With DSH, we obtain for ordered In0.375Ga0.125Al0.5N (P-4, tetragonal) a computed maximum gap around the Fermi energy of 3.356 eV and a computed HOMO-LUMO energy gap ΔEHL of 3.356 eV. With revPBE0, we obtain for a substitutional P impurity at the As site in tilasite (CaMgAsO4F) (1 out of 4) a computed maximum gap around the Fermi energy of 7.347 eV and a computed HOMO-LUMO energy gap ΔEHL of 7.347 eV. Calculations on O substituting for Cl (2-fold site) in MgTl2Cl4 (C2/m) (12.5% O) with hybrid DFT (HSE06) yield a computed maximum gap around the Fermi energy of 2.458 eV, a computed HOMO-LUMO energy gap ΔEHL of 2.458 eV, a total spin magnetic moment of the cell of 1 Bohr magnetons and a largest on-site spin moment of 0.854 Bohr magnetons. Calculations on ordered Ba2AuAs0.5P0.5 (P2/m, monoclinic) with r²SCAN+D3(BJ) yield a computed maximum gap around the Fermi energy of 0.774 eV and a computed HOMO-LUMO energy gap ΔEHL of 0.774 eV. With HISS, we obtain for a substitutional Mg impurity at the Hg site in Cu2HgSnTe4 (I-42m, tetragonal) (1 out of 4) a computed maximum gap around the Fermi energy of 0.853 eV and a computed HOMO-LUMO energy gap ΔEHL of 0.853 eV. Calculations on Ag3CdBi8S15 (P1) (middle pair) with DFT (PBEsol) yield a computed maximum gap around the Fermi energy of 0.488 eV and a computed HOMO-LUMO energy gap ΔEHL of 0.000 eV. Calculations on BeCdGe2As4 (I-4, tetragonal) with hybrid DFT (HSE06) yield a computed maximum gap around the Fermi energy of 1.042 eV and a computed HOMO-LUMO energy gap ΔEHL of 1.042 eV. Calculations on a substitutional Au impurity at the Mg site in ordered Mg0.5Zn1.5SiO4 (Imm2, orthorhombic) (1 out of 4) with hybrid DFT (HSE06) yield a computed maximum gap around the Fermi energy of 2.427 eV, a computed HOMO-LUMO energy gap ΔEHL of 1.339 eV, a total spin magnetic moment of the cell of 1 Bohr magnetons and a largest on-site spin moment of 0.425 Bohr magnetons. When Ba2BiTaO6 (R-3) is measured, the band gap is 3.2 eV (film, 40 nm, optical absorption). Calculations on a substitutional Ir impurity at the Bi site in rhombohedral double perovskite Ba2BiTaO6 (1 out of 4) with optB88-vdW yield a computed maximum gap around the Fermi energy of 1.510 eV and a computed HOMO-LUMO energy gap ΔEHL of 1.510 eV. With r²SCAN+rVV10, we obtain for ordered In0.4Al0.6N (C2, monoclinic) a computed maximum gap around the Fermi energy of 2.206 eV and a computed HOMO-LUMO energy gap ΔEHL of 2.206 eV. In the lab, CaF2 (Fm-3m) shows a band gap of 11.6 eV. With GW (G0W0@r²SCAN), we obtain for calcium difluoride (Fm-3m, cubic) a computed maximum gap around the Fermi energy of 10.67 eV and a computed HOMO-LUMO energy gap ΔEHL of 10.67 eV. Calculations on a substitutional O impurity at the F site (next to 8 F, 1 La, 1 Na and 2 Sr) in NaSrLaF6 (P3, trigonal) (doped with 16.7% oxygen) with evGW0@r²SCAN (remark: doubtful) yield a computed maximum gap around the Fermi energy of 5.673 eV. With DFT (r2SCAN), we obtain for a neutral O vacancy (4-fold site) in AgPd2AuO4 (P2/m) (24-atom cell) a computed maximum gap around the Fermi energy of 0.303 eV and a computed HOMO-LUMO energy gap ΔEHL of 0.000 eV. With DD-RSH-CAM, we obtain for ordered Hf0.75Zr0.25S1.25Se0.75 (P3m1, trigonal) a computed maximum gap around the Fermi energy of 0.862 eV and a computed HOMO-LUMO energy gap ΔEHL of 0.862 eV. With RS-DDH, we obtain for neutral antisite Al on the Ga sublattice in Li3AlGa2O6 (C2/m, monoclinic) (simulation box of 36 atoms) a computed maximum gap around the Fermi energy of 7.560 eV and a computed HOMO-LUMO energy gap ΔEHL of 7.560 eV. With optB88-vdW, we obtain for Ti substituting for Sc in Ba2Sc2O5 (P4/mmm) (1 in 8) a computed maximum gap around the Fermi energy of 1.325 eV and a computed HOMO-LUMO energy gap ΔEHL of 0.000 eV.